Simulation summary

compound & symmetry & system & theory & remark & result & lab value \\
\hline
B20 cobalt monogermanide & - & - & WC & doubtful: it includes the strain energy of another functional's geometry & formation enthalpy -0.3 eV per atom & - \\
copper & - & - & EAM (force field) & - & polycrystalline longitudinal sound velocity 4.752 km/s; shear sound speed (polycrystalline) 2.317 km/s; θ_D from elastic constants 340.2 K & longitudinal speed of sound 4760 m/s (298 K, annealed), transverse speed of sound 2.325 km/s (polycrystal, 295 K), Debye temperature 330 K (single crystal, from elastic constants, from literature single-crystal elastic constants) \\
W2MoS5Se & Cm, #8 & - & r2SCAN+D3(BJ) & - & calculated band gap 1.1 eV & - \\
(110)-oriented chalcopyrite silver gallium diselenide surface & - & 6.3 Å film & r2SCAN & - & calculated band gap 1.9 eV & bulk AgGaSe2 (chalcopyrite, I-42d): band gap 1.83 eV (300 K) \\
Al7InGa2As4Sb6 & Pm & - & r2SCAN & - & mean separation ⟨d⟩ between indium and its 4 closest neighbors 2.657 Å; mean separation ⟨d⟩ between aluminum and its 4 closest neighbors 2.592 Å & - \\
In5AlP6 & P3m1, #156 & - & PBE & - & calculated widest band gap in the vicinity of the Fermi level 0.712 eV; calculated gap between the highest occupied and lowest unoccupied levels 0.712 eV & - \\
CsCl-type cesium hydride & Pm-3m, #221 & neutral vacant Cs site, 32-atom cell, Cs-rich & MACE-MPA-0 (machine-learned potential) & - & energy of formation 0.5 eV & - \\
Mo2S3Te & P3m1, #156 & As-for-Te substitution, 1 in 4 & PBE+D3(BJ) & - & ΔE_sub 0.4 eV & - \\